cubic Bi2Rh3S2 (space group I213, #199), Se at the S position, 1 in 8 by r2SCAN -> a-axis lattice constant 8.287 Å, average of the 3 shortest interatomic distances from the doping site 2.436 Å, relative change in volume per atom 0.903 %
CaIn2Bi2 (space group P63/mmc) by r2SCAN -> a-axis lattice constant 4.606 Å, unit cell dimension c 18.70 Å, crystal density 6.646 g/cm^3, ⟨dNN⟩ 2.971 Å, minimum interatomic distance 2.812 Å
tetragonal GaNiPd (space group P4/nmm, #129), Zn at the Pd position, 1 in 8 by r2SCAN -> a-axis lattice constant 3.554 Å, unit cell dimension c 6.378 Å, average of the 13 shortest interatomic distances from the doping site 2.836 Å, relative change in volume per atom 0.470 %
trigonal In2Au (space group P31m, #157) by PBEsol -> a-axis lattice constant 7.616 Å, unit cell dimension c 3.927 Å
triclinic SnPb7Se3Te5 (space group P1, #1), Sb at the Pb position (site 2 of 7), 1 in 14 by r2SCAN -> a-axis lattice constant 4.527 Å, b-axis length 7.846 Å, unit cell dimension c 15.48 Å, average of the 6 shortest interatomic distances from the doping site 3.105 Å, relative change in volume per atom -0.010 %
cubic Al12Mo (space group Im-3, #204), Ni at the Al position, 8.33% Ni by r2SCAN -> a-axis lattice constant 7.452 Å, average of the 11 shortest interatomic distances from the doping site 2.726 Å, relative change in volume per atom -3.291 %
B1 UAs by PBEsol -> a-axis lattice constant 5.687 Å; vs lab value: a = 5.77 Å (NaCl type)
tetragonal CuRhHf4 (space group P4/mmm, #123), Fe at the Cu position, 1 in 4 by r2SCAN -> a-axis lattice constant 3.222 Å, unit cell dimension c 10.67 Å, average of the 8 shortest interatomic distances from the doping site 2.778 Å, relative change in volume per atom -0.949 %
Ta4AuC3 (space group P63/mmc), In substituting for Au, 25% In by r2SCAN -> a-axis lattice constant 3.141 Å, unit cell dimension c 24.39 Å, average of the 12 shortest interatomic distances from the doping site 3.086 Å, relative change in volume per atom 0.735 %
trigonal AlInScN3 (space group P3m1, #156), Hg at the In position (site 1 of 2), 1 in 6 by r2SCAN -> a-axis lattice constant 3.385 Å, unit cell dimension c 16.37 Å, average of the 4 shortest interatomic distances from the doping site 2.251 Å, relative change in volume per atom 0.534 %
tetragonal ZnNiPtTi (space group I-4m2, #119) by r2SCAN -> a-axis lattice constant 3.853 Å, unit cell dimension c 7.285 Å
chalcopyrite MgSiP2, Ni at the Mg position, 1 in 8 by HSE06 -> a-axis lattice constant 5.695 Å, unit cell dimension c 9.985 Å, average of the 4 shortest interatomic distances from the doping site 2.308 Å, relative change in volume per atom -2.678 %
Ac2FeN3 (space group Immm), Ru substituting for Fe, 1 in 6 by r2SCAN -> a-axis lattice constant 3.882 Å, b-axis length 3.875 Å, unit cell dimension c 13.17 Å, average of the 4 shortest interatomic distances from the doping site 2.064 Å, relative change in volume per atom 0.481 %
trigonal ZrHfS2Se2 (space group P3m1, #156), Te at the Se position (site 4 of 4), 1 in 16 by r²SCAN+D3(BJ) -> a-axis lattice constant 3.719 Å, unit cell dimension c 24.23 Å, average of the 3 shortest interatomic distances from the doping site 2.890 Å, relative change in volume per atom 0.880 %
orthorhombic VInO4 (space group Cmcm, #63) by HSE06 -> a-axis lattice constant 5.718 Å, b-axis length 8.581 Å, unit cell dimension c 6.663 Å; vs lab value: a = 5.758, b = 8.53, c = 6.587 Å (powder X-ray diffraction, on the paper's own axes)
Co2ZnB (space group P21/m) by r2SCAN -> a-axis lattice constant 2.661 Å, b-axis length 5.263 Å, unit cell dimension c 5.752 Å, crystal density 8.223 g/cm^3, ⟨dNN⟩ 2.086 Å, avg. distance from Co to its 3 NNs 1.994 Å
Hf3Te2 (space group I4/mmm), I substituting for Te, 1 in 10 by r²SCAN+D3(BJ) -> a-axis lattice constant 3.680 Å, unit cell dimension c 18.27 Å, average of the 5 shortest interatomic distances from the doping site 2.994 Å, relative change in volume per atom 0.413 %
orthorhombic Co3W (space group Pmmn, #59) by r2SCAN -> a-axis lattice constant 4.090 Å, b-axis length 5.076 Å, unit cell dimension c 4.400 Å, crystal density 13.11 g/cm^3, ⟨dNN⟩ 2.491 Å, minimum interatomic distance 2.481 Å
tetragonal Pt9MnZr2 (space group P4/mmm, #123) by r2SCAN -> a-axis lattice constant 3.994 Å, unit cell dimension c 11.93 Å
rhombohedral Al4CoIr2La (space group R-3m, #166) by r2SCAN -> a-axis lattice constant 4.169 Å, unit cell dimension c 26.97 Å
rhombohedral Ni2PtSi3 (space group R3m, #160), Bi at the Si position (site 1 of 3), 1 in 12 by r2SCAN -> a-axis lattice constant 3.717 Å, unit cell dimension c 21.35 Å, average of the 10 shortest interatomic distances from the doping site 2.814 Å, relative change in volume per atom 4.549 %
hexagonal GaPdLa (space group P-6m2, #187), Hg at the Ga position, 1 in 12 by r2SCAN -> a-axis lattice constant 4.500 Å, unit cell dimension c 3.956 Å, average of the 3 shortest interatomic distances from the doping site 2.767 Å, relative change in volume per atom 0.372 %
tetragonal In4PAs2Sb (space group I-4, #82), C at the As position (site 2 of 2), 1 in 8 by r2SCAN -> a-axis lattice constant 6.075 Å, unit cell dimension c 12.29 Å, average of the 4 shortest interatomic distances from the doping site 2.250 Å, relative change in volume per atom -3.353 %
monoclinic Al3InTe2S2 (space group Cm, #8) by HSE06+D3 -> a-axis lattice constant 6.691 Å, b-axis length 3.865 Å, unit cell dimension c 16.93 Å, crystal density 3.906 g/cm^3, ⟨dNN⟩ 2.523 Å, avg. distance from Al to its 4 NNs 2.502 Å